Simulation summary

r²SCAN+rVV10 predicts that ZnAl$_2$S$_4$ (Fd$\bar{3}$m, #227) has a volume of 18 Å³ per atom. When it is measured, the volume is 17.88 Å³/atom (diffraction).
r²SCAN+rVV10 gives BaZnPbSb (I4/mmm, #139) a volume of 31 Å³ per atom.
MS2 predicts that YIrCu (Imma) has a volume of 17 Å³ per atom.
DFT (r2SCAN) gives Li$_2$In$_3$Sn$_3$ (R$\bar{3}$m, #166) a volume of 28 Å³ per atom.